First-principles data

At the r2SCAN level, LuNi<sub>2</sub>Si<sub>3</sub> (lutetium nickel silicide) (space group I4/mmm, No. 139) (in the ScNi<sub>2</sub>Si<sub>3</sub> lattice) shows a DOS near E<sub>F</sub> (about ±0.4 eV) of 0.427 states/eV per atom.

At the rev-vdW-DF2 level, Hf<sub>2</sub>Zr<sub>3</sub>Se<sub>4</sub>Te<sub>6</sub> (space group Cm, No. 8) (uniaxial strain ∥ [100]: -3%) shows a DOS near E<sub>F</sub> (about ±0.4 eV) of 0.289 states/eV per atom, a strain energy of 4.836 meV per atom and a uniaxial stress (tension positive) of -1.907 GPa.

According to HSE06, BaTl2Se2O8 (space group R-3m) has a V/N of 18 Å^3/atom.

At the PET-MAD-S 1.6 (machine-learned potential) level, Pb5Sn2Te7 (space group Immm) (remark: without LO-TO splitting) shows a highest Γ-point phonon frequency of 125 cm⁻¹.

At the r2SCAN level, IrNi<sub>8</sub> intermetallic (space group I4/mmm, No. 139) shows an a of 7.482 angstrom, a c of 3.552 angstrom, a crystallographic density D<sub>x</sub> of 11.05 g/cm³ and a mean nearest-neighbor separation of 2.473 angstrom.

According to r2SCAN-L, Ta<sub>2</sub>B (tantalum boride) (space group I4/mcm, No. 140) (ε<sub>biax</sub> = +4.5% in the (001) plane) has a reflectivity at 589 nm of 51.88 %, an index of refraction at 589 nm of 4.026, an extinction coefficient at 589 nm of 2.864, an index of refraction at 193 nm of 2.520 and an extinction coefficient at 193 nm of 2.507.

At the PBEsol+D3 level, SnZnSe2 (space group P3m1) shows a ΔH<sub>f</sub> of -0.3 eV atom⁻¹.

At the OFR2 level, Pb<sub>2</sub>H<sub>2</sub>Cl<sub>4</sub> (space group P2<sub>1</sub>/c, No. 14) shows a calculated band-gap energy of 0.9 eV.

At the r2SCAN level, CsHgBr<sub>3</sub> (cesium mercury bromide) (space group Pm-3m, No. 221) shows a DOS near E<sub>F</sub> (about ±0.2 eV) of 0.154 states/eV per atom.

According to MS-PBEl, Ca<sub>2</sub>Al<sub>2</sub>Te<sub>5</sub> (calcium aluminum telluride) (space group P-3m1, No. 164) (ε<sub>biax</sub> = -1.6% in the (0001) plane) has a calculated direct band gap of 0.918 eV.

At the LDA level, Sr<sub>3</sub>PtAl<sub>2</sub>InSi<sub>2</sub> (space group Amm2, No. 38) shows a calculated band-gap energy of 0.0 eV.

According to HSE03, Y<sub>5</sub>Ti<sub>3</sub>N<sub>8</sub> (yttrium titanium nitride) (space group R-3m, No. 166) has a DOS near E<sub>F</sub> (about ±0.4 eV) of 0.238 states/eV per atom.

According to PBEsol, NiZnC<sub>4</sub>N<sub>4</sub> (space group P4<sub>2</sub>/mcm, No. 132) (6 GPa) has a calculated band-gap energy of 2.7 eV.

According to HSE06, Mg<sub>5</sub>RhAg intermetallic (space group P4/mmm, No. 123) has a calculated band-gap energy of 0.0 eV.

According to PBEsol, Ba2YNbO6 (space group Fm-3m) (+2.4% biaxial strain in the (001) plane) has a V/N of 15 Å^3/atom. Experiment gives unstrained Ba2YNbO6 (Fm-3m) a volume of 14.99 Å³/atom (diffraction).

According to r2SCAN, Ba<sub>2</sub>CaSe<sub>3</sub> (barium calcium selenide) (space group P-3m1, No. 164) has an incompressibility of 42 GPa.

According to PBEsol, Sc<sub>4</sub>Pt<sub>2</sub>PdLi intermetallic (space group R-3m, No. 166) (in the Sc<sub>4</sub>Pt<sub>2</sub>PdCu lattice) has a calculated band-gap energy of 0.0 eV.

According to PET-OMat-S (machine-learned potential), Hf<sub>2</sub>WRu<sub>3</sub>Si<sub>3</sub> (hafnium tungsten ruthenium silicide) (space group Amm2, No. 38) has a ΔH<sub>f</sub> of -0.7 eV atom⁻¹.

According to r2SCAN, InTaO<sub>4</sub> (indium tantalum oxide) (space group Cmc2<sub>1</sub>, No. 36) has a crystallographic density D<sub>x</sub> of 7.677 g/cm³, a mean nearest-neighbor separation of 1.961 angstrom, an a of 3.644 angstrom, a lattice parameter b of 16.30 angstrom, a c of 5.242 angstrom and a ⟨d⟩ from the In site to its 6 NNs of 2.258 angstrom.

At the PBE0 level, Cu<sub>2</sub>SiS<sub>2</sub>Te (space group Imm2, No. 44) shows a calculated band-gap energy of 2.3 eV.

At the LDA level, Ir<sub>3</sub>Ga intermetallic (space group Fm-3m, No. 225) shows a magnetization M of 0.0 μ_B/atom.

According to PET-OMAD-S (machine-learned potential), Ti<sub>3</sub>TaNb<sub>2</sub>GeSi<sub>2</sub> (space group Ima2, No. 46) has a shear sound speed (polycrystalline) of 3.213 km/s and a θ<sub>D</sub> from the mean sound velocity of 426.3 K.

According to r2SCAN+rVV10, CuFeBr<sub>2</sub>I<sub>2</sub> (space group P1, No. 1) (ε<sub>biax</sub> = +2% in the (010) plane) (remark: doubtful: it relaxed to a cell whose proportions differ from the given one's by over 8%) has a calculated band-gap energy of 0.8 eV.

At the r2SCAN level, KCs<sub>3</sub>I<sub>4</sub> (potassium cesium iodide) (space group Cmmm, No. 65) shows a G<sub>H</sub> of 4.72 GPa, a Young's modulus (Voigt–Reuss–Hill average) of 12.26 GPa, an isotropic Poisson ratio (VRH) of 0.298, a speed of sound (longitudinal, polycrystalline) of 2.155 km/s and a shear sound speed (polycrystalline) of 1.156 km/s.